Simulation summary

| Crystal | Space group | System | experiment | Method | Remark | Result |
|---|---|---|---|---|---|---|
| Pd$_{2}$PtSn$_{4}$ | C2/m | - | - | r2SCAN meta-GGA | - | mean distance from Pd to its 8 nearest neighbours 2.806 Å; mean distance from Pt to its 8 nearest neighbours 2.780 Å |
| Sr$_{4}$Au$_{4}$In$_{3}$Ag | P1 | - | - | PET-OMAD-S (machine-learned potential) | - | shear modulus (Hill average) 15.88 GPa; Young's modulus (Hill average) 43.24 GPa; highest zone-centre vibration of the computed cell 145.8 cm⁻¹; energy of mixing from SrAuAg and SrAuIn in the C2/m structure 8.712 meV/atom; Poisson's ratio (Hill average) 0.362; longitudinal speed of sound in a polycrystal 2.910 km/s |
| K$_{2}$ZrTaO$_{6}$ | Fm$\bar{3}$m | - | - | SevenNet-l3i5 (machine-learned potential) | without LO-TO splitting | top optical phonon 848 cm-1 |
| Ba$_{2}$Mg$_{3}$CdSb$_{4}$ | C222 | - | - | r2SCAN meta-GGA | - | energy of formation -0.86 eV/atom |
| K$_{2}$NaIrH$_{6}$ | Fm$\bar{3}$m | +0.8% biaxial strain in the (110) plane | - | r2SCAN meta-GGA | - | theoretical band gap 2.89 eV |
| NaMg$_{2}$InSe$_{4}$ | I$\bar{4}$2m | - | - | r2SCAN+D3(BJ) | doubtful: it includes the strain energy of another functional's geometry | energy of formation -1.21 eV/atom |
| La$_{3}$YO | Pm$\bar{3}$m | at 0.5 GPa | - | AM05 | without LO-TO splitting | top optical phonon 291 cm-1 |
| Ti$_{5}$In | P$\bar{6}$2m | +0.5% biaxial strain in the (0001) plane | - | SevenNet-l3i5 (machine-learned potential) | without LO-TO splitting | top optical phonon 194 cm-1 |
| SrPtWO6 | P312 | on the lattice of BaPtWO6 | - | r2SCAN meta-GGA | - | mean distance to the nearest neighbour 2.029 Å; mean distance from the Sr site to its 6 nearest neighbours 2.660 Å |
| MgZr$_{3}$Pt$_{2}$CuAl$_{2}$ | Amm2 | - | - | r2SCAN+SOC | - | density of states within about 0.2 eV of the Fermi level 0.346 states/eV per atom |
| K$_{2}$MoCl$_{4}$Br$_{2}$ | I4/mmm | - | - | DFT (PBEsol) | - | volume 27.3 Å³/atom |
| stishovite (SiO2) | P42/mnm | -2% uniaxial strain along [100] | unstrained SiO2 (P42/mnm): optical gap = 8.75 eV (single crystal, 290 K, optical absorption threshold) | B1WC | - | theoretical band gap 7.45 eV |
| NbOsSb | F$\bar{4}$3m | - | - | DFT (PBEsol) | - | Poisson's ratio (Hill average) 0.332; longitudinal speed of sound in a polycrystal 5.133 km/s; transverse speed of sound in a polycrystal 2.576 km/s; elastic Debye temperature 319.3 K |
| hexagonal WSi2 | P6222 | +1.6% uniaxial strain along [11-20], other dimensions held | - | r2SCAN meta-GGA | - | mean distance to the nearest neighbour 2.566 Å; shortest distance from Si to its first shell of neighbours 2.556 Å; longest distance from Si to its first shell of neighbours 2.703 Å |
| LiZn$_{2}$InSe$_{4}$ | I$\bar{4}$2m | - | - | r2SCAN meta-GGA | without LO-TO splitting | top optical phonon 378 cm-1 |
| Ga$_{4}$BP$_{5}$ | I$\bar{4}$m2 | - | - | DFT (PBEsol) | without LO-TO splitting | top optical phonon 628 cm-1 |
| Cr$_{3}$Co$_{6}$InGa$_{2}$ | Immm | - | - | DFT (PBEsol) | - | energy of formation -0.01 eV/atom |
| Pb$_{5}$S$_{2}$Se$_{2}$Te | R3m | -2% uniaxial strain along [0001] | - | HSE06 hybrid DFT | - | theoretical band gap 0.72 eV |
| CaMgTi4O8 | Amm2 | - | - | r2SCAN meta-GGA | - | energy of formation -3.14 eV/atom |
| ZrRh | Pnma | on the lattice of ZrAl | - | DFT-LDA | - | density of states within about 0.2 eV of the Fermi level 0.656 states/eV per atom |
| Li2CN2 | I4/mmm | - | - | PET-OMat-S (machine-learned potential) | - | energy of formation -0.77 eV/atom |
| CrSnO2 | P63/mmc | +0.75% biaxial strain in the (11-20) plane | - | DFT (PBEsol) | - | volume 13.2 Å³/atom |
| Nb$_{2}$MoZn | P4/mmm | - | - | optB88-vdW | - | energy of formation -0.06 eV/atom |
| M-YTaO$_{4}$ | - | - | YTaO4 (P2/c): volume = 12.25 Å³/atom (diffraction) | DFT (PBEsol) | - | volume 12.1 Å³/atom |